DFT results

## ScW2N5 (P-3)
r2SCAN results
mean atomic volume: 14.6 Å³ per atom

## Ag3Mn(NO3)F6 (P1)
r2SCAN results
mass per unit volume: 4.93 g cm⁻³
E_hull (compound itself excluded from the hull): 9 meV/atom
atomization energy per atom: 3.58 eV atom⁻¹

## BeWN2 (P63mc), (10-11) surface
r2SCAN results
remark: may be polar
surface energy per unit area: 2.72 J m-2

## aluminium nitride (P6_3/mmc)
HSE06 results
theoretical E_g^dir: 6.69 eV
observed: AlN (F-43m): smallest direct gap = 5.93 eV (film, spectroscopic ellipsometry)

## CuNi2PtO5 (C2/m)
r2SCAN+U results
mean atomic volume: 10.5 Å³ per atom

## Pd5Hg8Te2 (P-4m2)
r2SCAN+rVV10 results
mass per unit volume: 11.96 g cm⁻³
E_hull (compound itself excluded from the hull): 33 meV/atom
atomization energy per atom: 2.40 eV atom⁻¹
DOS(E_F): 0.30 per eV per atom

## MnGeTeO6 (P321)
r2SCAN+U+rVV10 results
remark: the magnetic order is undecided
maximum local moment m_max: 4.18 μ_B
J_s: 0.20 T
energetic preference for ferromagnetism over the lowest-lying alternative ordering: -5 meV per magnetic atom

## o-lithium manganese dioxide
r2SCANh results
theoretical electronic band gap: 2.76 eV

## Li2V3O5 (P4_2/m), transition: Néel
r2SCAN+U fit to orders, Monte Carlo results
T_N from exchange constants fitted to spin-configuration energies: 507 K

## FeReF7 (C2/c)
r2SCAN+U+rVV10 results
mass per unit volume: 4.64 g cm⁻³
E_hull (compound itself excluded from the hull): 49 meV/atom

## GaTiN2 (R-3m)
r2SCAN results
enthalpy of formation: -0.90 eV atom⁻¹

## Ta2OsSi(110) surface (P4_2/n)
r2SCAN results
surface energy per unit area: 2.35 J m-2

## InCr2BS6 (C2/m)
r2SCAN+rVV10 results
mass per unit volume: 3.72 g cm⁻³
E_hull (compound itself excluded from the hull): 15 meV/atom
atomization energy per atom: 4.32 eV atom⁻¹

## GaCl2F (P-1)
r2SCAN+rVV10 results
mean atomic volume: 20.6 Å³ per atom

## potassium hexafluoroniobate(V) (Fm-3m)
r2SCAN results
magnetic moment: 0.00 μB/atom

## AgGeF3 (Cmc21)
r2SCAN results
mass per unit volume: 5.28 g cm⁻³
E_hull (compound itself excluded from the hull): 53 meV/atom
atomization energy per atom: 3.77 eV atom⁻¹

## FeScAlCrTe6 (P2_1/m)
r2SCAN+rVV10 results
enthalpy of formation: -0.59 eV atom⁻¹

## Bi2CuCoO6 (P1)
r2SCAN+U+rVV10 results
magnetic moment: 0.00 μB/atom

## ZrTi3Mn8 (P3m1), (0001) surface, no spin
PBEsol results
surface energy per unit area: 2.97 J m-2

## Zn3O2 (I-4m2)
r2SCAN results
mean atomic volume: 12.4 Å³ per atom

## Fe4AlGeO8(100) surface (P2_13)
r2SCAN results
remark: may be polar
surface energy per unit area: 1.17 J m-2

## Ir2Si3 (P2_1/m)
r2SCAN results
enthalpy of formation: -0.61 eV atom⁻¹

## YCoZn4 (P-6m2)
r2SCAN results
bulk modulus K: 99 GPa

## NbBO4 (I41/amd)
r2SCAN results
enthalpy of formation: -2.80 eV atom⁻¹

## CrFe3As3 (P2_1/m)
r2SCAN+rVV10 results
mass per unit volume: 7.06 g cm⁻³
E_hull (compound itself excluded from the hull): 71 meV/atom
atomization energy per atom: 4.08 eV atom⁻¹
DOS(E_F): 0.48 per eV per atom

## Fe5Co4Sn (R-3m), (11-20) surface
r2SCAN results
work function Φ: 4.75 eV

## Ga2MoSe6 (P63/mmc)
r2SCAN+rVV10 results
mass per unit volume: 5.62 g cm⁻³
E_hull (compound itself excluded from the hull): 208 meV/atom
atomization energy per atom: 3.57 eV atom⁻¹
DOS(E_F): 0.25 per eV per atom

## Ba3Cu2Ga (P6_3/mcm)
r2SCAN results
mass per unit volume: 4.46 g cm⁻³
E_hull (compound itself excluded from the hull): 13 meV/atom
atomization energy per atom: 2.97 eV atom⁻¹
DOS(E_F): 0.65 per eV per atom

## Ti2GeO6 (P321)
r2SCAN+rVV10 results
magnetic moment: 0.00 μB/atom

## Be4As2Te (P42/nmc)
r2SCAN results
G-modulus: 55 GPa
Young's modulus E: 132 GPa

## soddyite (U2SiO8·2H2O)
HSE06 results
theoretical E_g^dir: 4.09 eV

## NbFeSi (Pnma)
r2SCAN results
current spin polarization along the optimal direction: 2 %
maximum altermagnetic spin splitting: 0.43 eV
mean altermagnetic band splitting: 0.085 eV
E(lowest non-altermagnetic order) − E(lowest altermagnetic order): 24.3 meV per magnetic atom